{"compound": "Ni₆MoCr", "space_group": "Pmm2", "method": "PET-OMat-S (machine-learned potential)", "average volume per atom [A^3/atom]": 11.4}
{"compound": "ordered AlP₀.₅As₀.₅", "space_group": "R3m", "method": "DFT (LDA)", "conduction-band effective mass [m_e]": 0.31}
{"compound": "Cd₃ScC", "space_group": "Pm3̄m", "method": "DFT (PBEsol)", "ΔE_f [eV per atom]": 0.69}
{"compound": "WTaCN", "space_group": "P3m1", "method": "PET-OMat-S (machine-learned potential)", "c44 [GPa]": 227.5, "Poisson's ratio (Hill)": 0.255, "longitudinal sound speed in the polycrystalline material [km s⁻¹]": 6.380, "v_t (polycrystal) [km s⁻¹]": 3.657, "Debye temperature Θ_D from the average sound velocity [K]": 546.7}
{"compound": "Al₂YLaO₆", "space_group": "I4̄2m", "system": "[100] axis strained uniaxially by +1.6%", "method": "DFT (PBE)", "average volume per atom [A^3/atom]": 10.8}
{"compound": "Zr4Mo5Fe3", "space_group": "C2/m", "system": "+1% uniaxial strain along [010]", "method": "EAM (force field)", "strain energy [meV/atom]": 1.218, "longitudinal stress in uniaxial tension (+) or compression (−) [GPa]": 2.276}
{"compound": "Sn5CdO6", "space_group": "P4mm", "method": "rev-vdW-DF2", "ΔE_f [eV per atom]": -1.32}
{"compound": "β-silicon nitride", "space_group": "P6₃/m", "system": "pressure: 10 GPa", "method": "GFN1-xTB (tight binding)", "average volume per atom [A^3/atom]": 10.8, "expt.": "Si3N4 (P63/m) at ambient pressure: volume = 10.39 Å³/atom (200 K, diffraction)"}
{"compound": "SnHg₂CaO₅", "space_group": "P3m1", "method": "PBE+D3(BJ)", "ΔE_f [eV per atom]": -1.08}
{"compound": "ZB indium phosphide", "system": "+3% (001) biaxial strain", "method": "DFT (PBEsol)", "lowest optical phonon frequency at Γ (imaginary shown as negative) [cm-1]": 283.4}
{"compound": "Pb2ZrTiO6", "space_group": "P4/mmm", "method": "DFT (PBEsol)", "average volume per atom [A^3/atom]": 13.1}
{"compound": "Al₂Co₃Ir₃", "space_group": "P6̄m2", "method": "DFT (PBEsol)", "electronic density of states near the Fermi level (within about 0.2 eV) [states/eV per atom]": 1.421, "spin polarisation near the Fermi level [%]": -47.57, "highest spin magnetic moment among all atomic sites [Bohr magnetons]": 1.049}
{"compound": "PtNiSi4", "space_group": "R-3m", "method": "DFT (PBE)", "electronic density of states near the Fermi level (within about 0.2 eV) [states/eV per atom]": 0.336}
{"compound": "Sr2TiPbO6", "space_group": "P4/mmm", "method": "DFT (PBE)", "remark": "without LO-TO splitting", "highest-frequency Γ mode without LO–TO splitting [cm-1]": 725}
{"compound": "SnNiSc", "space_group": "Pnma", "method": "DFT (PBE)", "net spin moment [μB/atom]": 0.00}
{"compound": "TiHfCSi", "space_group": "R3m", "method": "DFT (LDA)", "remark": "doubtful: it includes the strain energy of another functional's geometry", "ΔE_f [eV per atom]": -0.77}
{"compound": "IrTe2", "space_group": "P-3m1", "method": "rev-vdW-DF2", "average volume per atom [A^3/atom]": 24.6, "expt.": "IrTe2 (C2): volume = 23.77 Å³/atom (100 K, diffraction)"}
{"compound": "Hg2Sb2Te5", "space_group": "P3m1", "system": "P3m1 order with 43% unlike pairs", "method": "PBE+D3(BJ)", "remark": "doubtful: it includes the strain energy of another functional's geometry", "total energy minus that of the P3̄m1 configuration in which 29% of pairs are unlike [meV/atom]": 33.76}
{"compound": "BaSrMnSnO6", "space_group": "P3m1", "method": "PBE+U", "net spin moment [μB/atom]": 0.30}
{"compound": "Sc2InN3", "space_group": "P-3m1", "method": "GLLB-SC", "conduction-band effective mass [m_e]": 0.48}
{"compound": "ordered SrHf₀.₅Zr₀.₅O₃", "space_group": "Pmm2", "system": "pressure: 3 GPa", "method": "DFT (PBEsol)", "conduction-band effective mass [m_e]": 0.56}
{"compound": "BiCo₃Li₂O₈", "space_group": "R3̄m", "system": "in the Li₂Co₃TaO₈ lattice", "method": "DFT (PBEsol)", "computed band gap E_g [eV]": 0.67}
{"compound": "WTaB₄", "space_group": "P6̄m2", "method": "SCAN", "electronic density of states near the Fermi level (within about 0.4 eV) [states/eV per atom]": 0.219}
{"compound": "ordered Si₂.₅Ge₀.₅C₂", "space_group": "Cm", "method": "DFT (LDA)", "ΔE_f [eV per atom]": 0.19}